First-principles data

formula; symmetry; case; theory; computed smallest direct gap [eV]; experiment
chalcopyrite AgGaS2; I-42d; -; DD-r²SCANH; 2.612; band gap 2.7 eV (77 K, photoluminescence excitation)
Sn₂ClF₅; I4mm; -; SCAN0; 5.746; -
ordered Ba₀.₅Sr₀.₅O₂; Cmmm; (100) biaxial strain, ε = -1%; HSE06; 4.189; -
ordered AlAs₀.₂Sb₀.₈; Imm2; at p = 1 GPa; DD-r²SCANH; 1.620; -